First-principles data

Task: estimate the DFT-HSE06 result for MgRh2Ga [Fm-3m] (on the lattice of MgRh2Si).
Answer: calculated band gap Eg 0.0 eV

Q: What does DFT (LDA) give for Hg3Se4Te2Zn3 [Cm]?
A: The calculated band gap Eg is 0.0 eV.

Q: What does RS-DDH give for I5In4Rb [I4/m]?
A: The calculated band gap Eg is 2.7 eV.

Q: What does rev-vdW-DF2 give for SeSnTe3Zr [P3m1]?
A: The calculated band gap Eg is 0.0 eV.

Task: estimate the BEEF-vdW result for S4Se2SnTa2 [C2/m].
Answer: calculated band gap Eg 0.0 eV

Q: What does DFT-r2SCAN give for Al2Ga3N4P [R3m] (biaxially strained by +0.5% in the (10-10) plane)?
A: The calculated band gap Eg is 0.0 eV.

Task: estimate the PBE0 result for ordered In0.5Ga0.5N [P-4m2].
Answer: calculated band gap Eg 2.0 eV
In the lab, In0.5Ga0.5N (alloy, wurtzite, P63mc) shows a band gap of 1.75 eV (film, 295 K, optical absorption).

Q: What does AM05 give for spinel CdAl2O4 [Fd-3m]?
A: The calculated band gap Eg is 2.9 eV.

Task: estimate the PBE0-1/3+SOC result for Ag3BiO6Tl2 [C2/m].
Answer: calculated band gap Eg 3.4 eV

Q: What does M06-SX give for Al2S2Se [Imm2] (on the lattice of Ga2S2Se)?
A: The calculated band gap Eg is 2.4 eV.

Task: estimate the r²SCAN0 result for cubic antiperovskite Ca3OSn (biaxially strained by +2.25% in the (110) plane).
Answer: calculated band gap Eg 1.2 eV

Task: estimate the B1WC result for GaLaSe2 [P21].
Answer: calculated band gap Eg 1.3 eV